Computed values

* Ba1 Hg1 O2 in R-3m: r2SCAN calculated energy band gap 2.89 eV
* rutile TiO2 in P4_2/mnm: r2SCAN+U calculated energy band gap 2.38 eV; vs measured: band gap 3.0 eV (rutile)
* Ag1 Cl6 Cs2 Y1 in Fm-3m: HSE06 calculated energy band gap 5.41 eV
* Cd(HF)F2·H2O in Cmc2_1: HSE06+D3 calculated energy band gap 5.78 eV
* Hf1 Ni3 in P6_3/mmc: r2SCAN calculated energy band gap 0.00 eV
* AgMg23Cd7InO32 in Cm: r2SCANh calculated energy band gap 2.01 eV
* O43 Ti17 Y6 in F-43m: HSE06 calculated energy band gap 3.38 eV
* Ca3Sb2Br6 in R-3m: HSE06 calculated energy band gap 2.06 eV
* Co1 Cu11 O16 Rb1 Sr3 in Cm: HSE06 calculated energy band gap 1.65 eV
* Ba2 O5 Y2 in Pnma: HSE06 calculated energy band gap 4.05 eV
* Bi1 Ge1 N2 Zr6 in Pmmn: PBEsol calculated energy band gap 0.00 eV
* alpha-NaAlO2 in R-3m: HSE06 calculated energy band gap 6.84 eV
* Bi6 Cl6 Cu2 I2 O8 Th1 in I4/mmm: HSE06+D3 calculated energy band gap 1.07 eV
* Mn1 Ta1 Te1 in F-43m: HSE06 calculated energy band gap 1.04 eV
* As1 Cd1 P1 in I2_12_12_1: HSE06 calculated energy band gap 1.15 eV
* rock salt SnTe in Fm-3m: HSE06 calculated energy band gap 0.17 eV; vs measured: band gap 0.18 eV (rock salt)
* In3AlSb2As2 in P2221: HSE06 calculated energy band gap 0.86 eV
* Ru2 Sb1 Ta1 Te1 Zr1 in P-4m2: DD-r2SCANH with spin-orbit coupling calculated energy band gap 0.81 eV
* Co4 Si4 Zr3 in Immm: LDA calculated energy band gap 0.00 eV
* Ag2CdSnSe3S in Cm: HSE06 calculated energy band gap 0.82 eV
* Nb2 Re3 Ta1 in P-3m1: r2SCAN calculated energy band gap 0.00 eV
* Hf7SnO16 in P2: HSE06 calculated energy band gap 5.76 eV
* Ta2W2C3 in I4/mmm: r2SCAN calculated energy band gap 0.00 eV
* SrCu16Be7Ge8Te32 in P-4: HSEsol calculated energy band gap 0.81 eV
* Cr3 O6 Ru1 in C2: HSE06 calculated energy band gap 2.04 eV
* K2 O13 W4 in P-3: r2SCAN+rVV10 calculated energy band gap 2.45 eV
* Hg3CrO6 in R3m: HSE06 calculated energy band gap 2.16 eV
* In1 La1 N2 in Pnma: HSE06 calculated energy band gap 1.59 eV
* Cl4 H2 K6 Ni1 O12 Pt1 S4 in Cm, start: HSE06: GW (G0W0@HSE06) calculated energy band gap 5.09 eV
* NbSbO5 in P21/c: r2SCAN calculated energy band gap 3.14 eV
* Ca3 F18 Y4 in I-43m: r2SCAN calculated energy band gap 8.13 eV
* CsNaSi2 in I41/acd: r2SCAN+rVV10 calculated energy band gap 1.13 eV